Computed values

tetragonal FeCo₄Sn₅ [P4/mmm, No. 123]
functional: GGA-PBEsol
R(589 nm): 49.28 %

B2 TaRu [Pm-3m], at 1.5 GPa
functional: r²SCAN-L
atomic volume: 15.8 Å³/atom
expt.: TaRu (Pm-3m) at ambient pressure: volume 16.19 Å³/atom (diffraction)

monoclinic TiSeS₄ [P2/m, No. 10], on the lattice of ZrSeS4
functional: LDA
calculated minimum vertical band gap: 0.448 eV

orthorhombic CClF₃ [Cmc2₁, No. 36]
functional: LDA
atomic volume: 12.4 Å³/atom

tetragonal Sr₂WO₄ [I4/mmm, No. 139]
functional: vdW-DF3-opt2
density of states within about 0.2 eV of the Fermi energy: 0.333 states/eV per atom

Co3Ni [I4/mmm]
functional: TM
total magnetic moment per atom: 1.43 μB/atom

trigonal Ta₃W₂CN₄ [P3m1, No. 156]
functional: PET-OMat-S (machine-learned potential)
elastic tensor component C44: 172.2 GPa
Poisson's ratio (Hill): 0.254
vL (polycrystal): 6.392 km s⁻¹
isotropic aggregate VS: 3.670 km s⁻¹
Debye temperature ΘD from the average sound velocity: 549.0 K

CsSbH [C2/m]
functional: r²SCAN
direction-averaged hole mass mh (harmonic mean): 0.478 m0
Hill-averaged shear modulus GH: 5.24 GPa
E_VRH: 13.27 GPa
Poisson's ratio (Hill): 0.266
vL (polycrystal): 2.030 km s⁻¹